Calculated properties

r2SCAN gives GaAlAs2 in Cm a shortest distance from Al to its first shell of neighbours of 2.449 Å and a longest distance from Al to its first shell of neighbours of 2.465 Å.
PBE predicts that rutile-type ZrO2 in P42/mnm (remark: doubtful) has a mean electron mass of 0.81 electron masses.
r2SCAN predicts that spinel zinc cobaltite has a largest spin moment on one atom of 0.000 μB.
PBE predicts that α-quartz-type carbon dioxide (external pressure of 5 GPa) (remark: doubtful) has a hole mass (harmonic mean over directions) of 1.767 m_e.
revPBE predicts that AuTe₂Tl in I4̄m2 has a density of states within about 0.2 eV of the Fermi level of 0.498 states/eV per atom and a mean Fermi velocity of 6.455 10⁵ m/s.
PET-OMat-S+D3(BJ) (machine-learned potential) gives rutile tin(IV) oxide a volume of 12.4 Å³ per atom. Experimentally, it has a volume of 11.91 Å³/atom (diffraction).
PBEsol predicts that ordered Hf₀.₅Zr₀.₅O₂ in P4̄m2 has a lowest optical phonon at the zone centre (negative if imaginary) of 98.34 cm⁻¹ and a mean electronic relative permittivity of 5.365.
PBEsol gives aluminium arsenide (AlAs) ((110)-plane biaxial strain: +1.6%, cell clamped out of plane) a hole mass (harmonic mean over directions) of 0.217 m_e.
PET-OMat-S (machine-learned potential) gives Ag3PS3 in R3c an energy of formation of -0.11 eV per atom.
PBEsol gives Sr2BiNbO6 in I4/m a hole mass (harmonic mean over directions) of 0.425 m_e.
r2SCAN predicts that a 2D sheet of SSeZr (remark: doubtful) has a mean electron mass of 0.49 electron masses.
PBE predicts that distrontium copper trioxide (Sr₂CuO₃) in Immm has a density of 5.307 g/cm³, a mean distance to the nearest neighbour of 2.156 Å, a lattice constant a of 3.552 Å, a lattice constant b of 3.976 Å, a lattice constant c of 12.71 Å and a mean distance from the Cu site to its 4 nearest neighbours of 1.978 Å. In experiments on it, a = 12.709, b = 3.914, c = 3.499 Å (orthorhombic, linear Cu-O chains, powder X-ray diffraction, on the paper's own axes).